DFT-HSE06 gives Bi2SeTe2 (space group P21/m, #11) a calculated least direct gap of 1.02 eV, a calculated band gap with spin-orbit coupling of 0.16 eV and a calculated least direct gap with spin-orbit coupling of 0.37 eV. In the lab, Bi2SeTe2 (kawazulite, rhombohedral tetradymite-type, R-3m) shows a band gap of 0.3 eV (single crystal, 295 K, infrared reflectance with Kramers-Kronig analysis).
r²SCAN+rVV10 gives C12H22Br2 (space group C2/c) a calculated least direct gap of 2.79 eV.
GW (G0W0@r²SCAN) predicts that O3SrTi (space group P21/m, #11) has a calculated least direct gap of 6.49 eV, a quasiparticle weight at valence top of 0.76, a quasiparticle weight at conduction bottom of 0.85, a calculated band gap with spin-orbit coupling of 6.26 eV and a calculated least direct gap with spin-orbit coupling of 6.49 eV. In the lab, O3SrTi (cubic perovskite, Pm-3m) shows a smallest direct gap of 3.75 eV (Γ-Γ) and a band gap of 3.1 eV.
r²SCAN+U gives VP4O12 (space group C2/c) a calculated least direct gap of 1.46 eV.
DFT-HSE06 predicts that PuRb3Se6Y2 (space group C2/m, #12) has a calculated least direct gap of 2.78 eV.
DFT-HSE06 gives Fr2RbAt3 (space group P-3m1) a calculated least direct gap of 3.81 eV, a calculated band gap with spin-orbit coupling of 2.89 eV and a calculated least direct gap with spin-orbit coupling of 2.89 eV.
DFT-HSE06 gives O4Pa2Te (space group R-3m, #166) a calculated least direct gap of 0.72 eV, a calculated band gap with spin-orbit coupling of 0.06 eV and a calculated least direct gap with spin-orbit coupling of 0.15 eV.
DFT-HSE06 predicts that LiO5PZr (space group C2/c, #15) has a calculated least direct gap of 6.21 eV and a calculated band gap with spin-orbit coupling of 6.18 eV.